We ran DFT (PBEsol) on Pb3Sn2TiO9 in Pm and found that its lattice constant a is 4.118 Å, its lattice constant b is 4.029 Å, its lattice constant c is 12.09 Å, its density is 8.702 g/cm³, its mean distance to the nearest neighbour is 2.060 Å and its β of the conventional cell is 90.64 °.
When Ni3Sn2Sb2 in C2/m (-2% equibiaxial strain in (100)) is calculated with DFT (PBEsol), the lattice constant a is 12.28 Å, the lattice constant b is 3.938 Å, the lattice constant c is 5.203 Å, the density is 8.930 g/cm³, the mean distance to the nearest neighbour is 2.550 Å and the shortest distance from Sb to its first shell of neighbours is 2.572 Å.
When spinel ZnCr2S4 in Fd-3m is calculated with DFT (PBE), the lattice constant a is 10.03 Å, the density is 3.916 g/cm³, the mean distance to the nearest neighbour is 2.369 Å, the shortest distance from Cr to its first shell of neighbours is 2.408 Å and the longest distance from Cr to its first shell of neighbours is 2.408 Å. Experiment gives it a = 9.94 Å (H1_1 (spinel type), diffraction) and a density of 4.045 g/cm³ (kalininite, spinel, natural mineral with minor Cu, V and Sb, calculated from X-ray cell).
We ran PBE+D3(BJ) on Sb2Se3 in Pnma and found that its lattice constant a is 11.68 Å, its lattice constant b is 3.989 Å, its lattice constant c is 11.31 Å, its density is 6.056 g/cm³ and its mean distance to the nearest neighbour is 2.692 Å. Experiment gives it a = 11.788, b = 3.979, c = 11.635 Å (300 K, powder XRD, on the paper's own axes) and a density of 5.81 g/cm³ (orthorhombic, 298 K).
We ran PBE+U on LiMnBiF6 in P321 and found that its lattice constant a is 9.567 Å and its lattice constant c is 4.900 Å.
When ordered Hf0.25Zr0.75O2 in Amm2 (-1% equibiaxial strain in (010)) is calculated with DFT (r2SCAN), the lattice constant a is 3.557 Å, the lattice constant b is 7.240 Å, the lattice constant c is 10.32 Å, the density is 7.248 g/cm³, the mean distance to the nearest neighbour is 2.068 Å and the shortest distance from O to its first shell of neighbours is 2.052 Å.
When ordered Si0.5Ge0.125Sn0.375 in R3m (-0.8% equibiaxial strain in (0001)) is calculated with DFT (PBEsol), the lattice constant a is 4.090 Å, the lattice constant c is 41.36 Å, the density is 4.498 g/cm³, the mean distance to the nearest neighbour is 2.481 Å, the shortest distance from Si to its first shell of neighbours is 2.353 Å and the longest distance from Si to its first shell of neighbours is 2.585 Å.
We ran DFT (PBE) on MgSnZn2O4 in C2/m and found that its lattice constant a is 10.28 Å, its lattice constant b is 3.087 Å, its lattice constant c is 6.227 Å, its density is 5.711 g/cm³, its mean distance to the nearest neighbour is 2.145 Å and its β of the conventional cell is 96.29 °.